First-principles data

We ran r2SCAN+rVV10 on C₁₁H₁₀F₃IN₂O₃S (space group P-1, no. 2) and found that its number of 2p electrons per carbon atom in filled states is 2.7, its band center ε_2p − E_VBM of occupied C states is -4.90 eV, its number of 1s electrons per hydrogen atom in filled states is 0.7, its band center ε_1s − E_VBM of occupied H states is -5.72 eV, its number of 2p electrons per oxygen atom in filled states is 4.9 and its band center ε_2p − E_VBM of occupied O states is -2.57 eV. When Ca₃P₂O₈ (space group Amm2, no. 38) is calculated with r2SCAN meta-GGA, the energy spacing of the two uppermost valence bands is 0.16 eV. When RhNiAs (space group Pnma, no. 62) is calculated with r2SCAN meta-GGA, the small-sphere absorption in water over the 400–700 nm range is 14 μm²/μm³ and the small-sphere absorption in water over the 700–1350 nm range is 4.3 μm²/μm³. We ran r2SCAN meta-GGA on TaCo6Zn5 (space group Cmmm) and found that its ΔHf is 0.0 eV per atom. When Ag₃Sr₂Ge (space group Pmm2, no. 25) is calculated with r2SCAN meta-GGA, the ħω_p is 4.14 eV, the root-mean-square Fermi velocity is 6.63 ×10⁵ m/s, the product of electrical resistivity ρ and carrier mean free path λ is 20.4 ×10⁻¹⁶ Ω m², the minimum unscreened plasma frequency is 3.73 eV, the largest principal plasma frequency is 4.62 eV and the product of resistivity and electron mean free path along the most favourable axis is 16.4 ×10⁻¹⁶ Ω m². When AlCo₃ (space group Pm-3m, no. 221) is calculated with r2SCAN meta-GGA, the bare Drude plasma energy is 4.56 eV, the ħω of the lowest plasmon is 19.26 eV, the −Re(ε)/Im(ε) at a wavelength of 633 nm is 0.43, the percentage of solar radiation absorbed by an opaque slab is 38 %, the T_vis of a 10 nm film is 30 % and the mean imaginary dielectric constant ε₂ due to interband transitions at wavelengths of 800 to 2500 nm is 45. When NiTeO3 (space group Pnma) is calculated with HSE06 hybrid DFT, the magnitude of the largest Ni magnetic moment within atomic spheres is 1.72 μB. In experiments on NiTeO3 (Pnma), the ordered moment is 1.88 μB (for Ni, along b, 2.5 K, neutron powder diffraction). When Ta₂MnSe₅ (space group Cmcm, no. 63) is calculated with r2SCAN+rVV10, the ħω_p is 1.90 eV, the root-mean-square Fermi velocity is 3.46 ×10⁵ m/s, the product of electrical resistivity ρ and carrier mean free path λ is 52.3 ×10⁻¹⁶ Ω m², the minimum unscreened plasma frequency is 0.59 eV, the largest principal plasma frequency is 2.68 eV and the product of resistivity and electron mean free path along the most favourable axis is 28.3 ×10⁻¹⁶ Ω m². When ZnNi₁₂Si₃ (space group P4/mmm, no. 123) is calculated with r2SCAN meta-GGA, the ΔHf is -0.4 eV per atom. We ran r2SCAN meta-GGA on Ca₃SbBO₃ (space group P6₃/mmc, no. 194) and found that its energy spacing of the two uppermost valence bands is 0.00 eV. When Ba₂OS (space group Cmc2₁, no. 36) is calculated with r2SCAN+rVV10 shifted to the HSE06 gap, the absorption threshold for vertical transitions at α = 1 μm⁻¹ is 3.55 eV, the calculated absorption onset energy minus bandgap is 0.28 eV, the absorption threshold for vertical transitions at α = 10 μm⁻¹ is 4.01 eV, the linear absorption coefficient (direct transitions, 589 nm) is 0.00 per μm and the theoretical maximum power conversion efficiency of a 0.5 μm thick solar cell from direct absorption is 1.1 %. We ran HSE06 hybrid DFT on K₃CrCO₇P (space group P2₁/m, no. 11) and found that its calculated Eg is 4.0 eV. We ran r2SCAN+rVV10 on AlMgCu₂Te₄ (space group I-42m, no. 121) and found that its band center ε_5p − EF of occupied Te states is -2.60 eV. We ran r2SCAN meta-GGA on IrMgP (space group P2₁/c, no. 14) and found that its ε1 at 633 nm is 8.6 and its imaginary dielectric function ε2(633 nm) is 17. We ran r2SCAN meta-GGA on MnVP (space group P-62m, no. 189) and found that its ε1 at 633 nm is -2.3 and its imaginary dielectric function ε2(633 nm) is 26. We ran r2SCAN meta-GGA on NbFe3Al2 (space group C2/m) and found that its shear modulus of elasticity is 71.2 GPa, its elastic modulus is 179 GPa, its ν is 0.26, its density is 6.59 g/cc, its bulk modulus B is 122 GPa and its universal elastic anisotropy index is 2.4. We ran r2SCAN meta-GGA on BaRuO4 (space group P21/c) and found that its hole mass parallel to the c-axis is 11 m0 and its b-axis hole effective mass is 30 m0. When GaZn₂Cu (space group P4/mmm, no. 123) is calculated with r2SCAN meta-GGA, the calculated Eg is 0.0 eV. When TiCu₃O₄ (space group P2₁/c, no. 14) is calculated with HSE06 hybrid DFT, the calculated lowest direct bandgap is 2.27 eV. When Ba2Au2SbAs (space group P-6m2) is calculated with r2SCAN+rVV10 (remark: metallic, and in good metals electrons carry most of the heat), the bulk-to-shear modulus ratio is 1.76, the longitudinal wave velocity is 3.47 km/s, the vt is 1.97 km/s, the average sound velocity is 2.19 km/s, the characteristic Debye temperature Θ is 213 K and the lower limit of lattice thermal conductivity is 0.44 W m⁻¹ K⁻¹. When ordered Bi₂Te₁.₅Se₁.₅ (space group Cm, no. 8) is calculated with r2SCAN shifted to the HSE06 gap with spin–orbit coupling, the calculated absorption onset energy minus bandgap is 0.03 eV, the absorption threshold for vertical transitions at α = 10 μm⁻¹ is 0.99 eV, the linear absorption coefficient (direct transitions, 589 nm) is 75 per μm and the theoretical maximum power conversion efficiency of a 0.5 μm thick solar cell from direct absorption is 6.1 %. When BiGe₄Te₅ (space group Immm, no. 71) is calculated with r2SCAN+rVV10, the imaginary dielectric function ε2 (interband only) at 3 eV is 8.9 and the imaginary dielectric function ε2 (interband only) at 5 eV is 1.4. When Sr2(Se2O5)(SeO3) (space group P-1) is calculated with r2SCAN meta-GGA, the density of states effective mass for electrons is 5.1 m0, the effective conduction band density of states (300 K) is 2.9e+20 per cm³, the CB1–CB2 separation is 0.49 eV, the effective mass (holes) is 10 m0, the density of states effective mass of holes is 11 m0 and the Nv at room temperature is 8.9e+20 per cm³. We ran r2SCAN shifted to the HSE06 gap on KLa2GaO5 (space group I4/mcm) and found that its absorption threshold for vertical transitions at α = 1 μm⁻¹ is 5.72 eV, its calculated absorption onset energy minus bandgap is 0.53 eV, its absorption threshold for vertical transitions at α = 10 μm⁻¹ is 6.04 eV, its linear absorption coefficient (direct transitions, 589 nm) is 0.00 per μm and its theoretical maximum power conversion efficiency of a 0.5 μm thick solar cell from direct absorption is 0.0 %. When Zr₅Ge₂Te (space group I4/mcm, no. 140) is calculated with r2SCAN meta-GGA, the N(EF) with SOC is 0.57 per eV per atom. We ran r2SCAN meta-GGA on Sn₂PtPd (space group P2₁/m, no. 11) and found that its number of 5p electrons per tin atom in filled states is 2.4 and its band center ε_5p − EF of occupied Sn states is -3.76 eV. When Ga₂SiTe (space group I-42d, no. 122) is calculated with r2SCAN+rVV10, the nearest-neighbour bond length d(Ga–Si) is 2.39 Å and the nearest-neighbour bond length d(Ga–Te) is 2.73 Å. We ran r2SCAN meta-GGA on MgNi6P4 (space group P-6m2) and found that its ρλ along the worst axis is 18.0 ×10⁻¹⁶ Ω m². When Mn₂PbRbBr₈ (space group P-3, no. 147) is calculated with HSE06 hybrid DFT, the magnitude of the largest Mn magnetic moment within atomic spheres is 4.33 μB and the magnitude of the largest Pb magnetic moment within atomic spheres is 0.12 μB. When SC16 GaAs (space group Pa-3, no. 205) is calculated with r2SCAN meta-GGA, the imaginary dielectric function ε2 (interband only) at 3 eV is 21 and the imaginary dielectric function ε2 (interband only) at 5 eV is 15. We ran r2SCAN+rVV10 on LaY4Se6 (space group Cmcm) and found that its ħω_p is 3.12 eV, its root-mean-square Fermi velocity is 5.34 ×10⁵ m/s, its product of electrical resistivity ρ and carrier mean free path λ is 28.6 ×10⁻¹⁶ Ω m², its minimum unscreened plasma frequency is 1.26 eV, its largest principal plasma frequency is 3.83 eV and its product of resistivity and electron mean free path along the most favourable axis is 19.8 ×10⁻¹⁶ Ω m². When Pt₃NiSr₂Si₄ (space group P-4m2, no. 115) is calculated with r2SCAN meta-GGA, the volume per atom is 18 Å3/atom.